Calculated properties

| Compound | Space group | Case | Functional | Remark | Result | experiment |
|---|---|---|---|---|---|---|
| InNbO4 | Cmmm, no. 65 | - | DFT (PBEsol) | - | hole conductivity effective mass (directional harmonic mean) 1.910 m_e | - |
| LaBi3O8 | Cm, no. 8 | (100) plane strained biaxially by +3% | r2SCAN meta-GGA | doubtful | hole conductivity effective mass (directional harmonic mean) 2.639 m_e; strain-induced change in total energy 15.43 meV per atom | - |
| BaCaLuAsO6 | F-43m, no. 216 | - | r2SCAN meta-GGA | - | hole conductivity effective mass (directional harmonic mean) 1.311 m_e | - |
| Pb3ZrTi2O9 | Pm, no. 6 | (001) plane strained biaxially by +1.5% | revPBE | - | hole conductivity effective mass (directional harmonic mean) 0.572 m_e | - |
| Pb2InNbO6 | P4/mmm, no. 123 | - | DFT (PBE) | doubtful | hole conductivity effective mass (directional harmonic mean) 0.687 m_e | - |
| K2TaNbO6 | P4mm, no. 99 | biaxially strained by +2% in the (001) plane, cell otherwise fixed | revPBE | - | hole conductivity effective mass (directional harmonic mean) 1.616 m_e | - |
| MoWTe4 | P-6m2, no. 187 | - | rev-vdW-DF2 | doubtful | hole conductivity effective mass (directional harmonic mean) 1.444 m_e | - |
| GeSi2 | I-4m2, no. 119 | uniaxially strained by +2% along [001], zero transverse strain | GLLB-SC | - | hole conductivity effective mass (directional harmonic mean) 0.175 m_e | - |
| stishovite (SiO2) | P4_2/mnm, no. 136 | - | r2SCAN+D3(BJ) | - | hole conductivity effective mass (directional harmonic mean) 1.230 m_e | - |
| wurtzite MgTe | P63mc | -0.5% biaxial strain in the (0001) plane | revPBE | - | hole conductivity effective mass (directional harmonic mean) 0.485 m_e; strain-induced change in total energy -0.330 meV per atom; mean in-plane stress σ∥ (positive = tensile) -0.281 GPa | - |
| BaPb2As2O8 | P1, no. 1 | (010) plane strained biaxially by +2% | DFT (PBEsol) | - | hole conductivity effective mass (directional harmonic mean) 1.585 m_e; strain-induced change in total energy 3.325 meV per atom; mean in-plane stress σ∥ (positive = tensile) 1.796 GPa | - |
| Sr2HfPbO6 | Fm-3m, no. 225 | - | DFT-LDA | - | hole conductivity effective mass (directional harmonic mean) 1.252 m_e | - |
| Ga3AlO6 | R3 | +1.5% biaxial strain in the (0001) plane | DFT-LDA | - | hole conductivity effective mass (directional harmonic mean) 1.662 m_e | - |
| ScInN2 | Pna2_1, no. 33 | - | DFT (PBEsol) | doubtful | hole conductivity effective mass (directional harmonic mean) 2.646 m_e | - |
| Al3InN4 | I4/mmm, no. 139 | -1.2% [001] uniaxial strain | DFT (PBEsol) | doubtful | hole conductivity effective mass (directional harmonic mean) 0.458 m_e | - |
| YAlN2 | P3m1, no. 156 | - | DFT (PBEsol) | - | hole conductivity effective mass (directional harmonic mean) 1.903 m_e; G_Hill 42.49 GPa; E_VRH 115.6 GPa; C11 199.9 GPa; C12 92.69 GPa | - |
| SnSiO4 | F-43m, no. 216 | - | DFT (PBEsol) | doubtful | hole conductivity effective mass (directional harmonic mean) 2.499 m_e | - |
| MgSc2O4 | Fd-3m | - | DFT (PBEsol) | - | hole conductivity effective mass (directional harmonic mean) 1.137 m_e | - |
| Cd3SiGe2N6 | C2/m, no. 12 | cell parameters taken from Zn3SiGe2N6 | DFT-LDA | doubtful | hole conductivity effective mass (directional harmonic mean) 0.563 m_e | - |
| PbSi3C4 | P-43m, no. 215 | - | PBE+D3(BJ) | - | hole conductivity effective mass (directional harmonic mean) 0.619 m_e | - |
| GeSi2O6 | C222 | +0.5% uniaxial strain along [100] | DFT (PBE) | doubtful | hole conductivity effective mass (directional harmonic mean) 2.801 m_e | - |
| CsLaMoO5 | P4/nmm, no. 129 | - | revPBE | doubtful | hole conductivity effective mass (directional harmonic mean) 2.792 m_e | - |
| 2H-WSe2 | P63/mmc | -3% biaxial strain in the (0001) plane | GFN1-xTB (tight binding) | doubtful | hole conductivity effective mass (directional harmonic mean) 0.684 m_e | WSe2 (2H (Bernal-stacked) bilayer, P63/mmc): hole mass = 0.38 m_e (few layers, 2 layers, scanning SET compressibility) |
| InAl5N6 | P3m1 | on the lattice of InGa5N6 | DFT-LDA | - | hole conductivity effective mass (directional harmonic mean) 0.730 m_e | - |